Compound; Symmetry; Functional; V/N [Å³ per atom]; lab value
Tl2GaCl9; C2221; r²SCAN; 32; -
CuTi35N36; P4/mmm; r²SCAN; 9; -
BaCaSi4O10; P4/ncc; r²SCAN; 15; -
MoCr2C2; Pnma; r²SCAN; 10; -
ThCoGe; P63/mmc; r²SCAN; 20; -
CdAs2O6; P321; r2SCAN+rVV10; 10; CdAs2O6 (P-31m): volume = 10.91 Å³/atom (293 K, diffraction)
Si2P3H; Cc; r²SCAN; 18; -
Ba4WO7; C2/c; HSE; 17; -
BaGeN2; Cmce; GGA-PBEsol; 16; -
CdZn2MnN16H32Cl8; P2/m; r2SCAN+rVV10; 10; -
Li2Mg8InGaO12; C2/m; r2SCAN+rVV10; 9; -
Ca4Y7Bi4NbS8; P3m1; r²SCAN; 25; -
Sc3InO6; Ia-3; HSE; 12; -
La7O8Te2; I4/mmm; r2SCAN+D4; 23; -
Zr3Tl2N2; R-3m; r²SCAN; 17; -
FeSi6P4; P1; r²SCAN; 17; -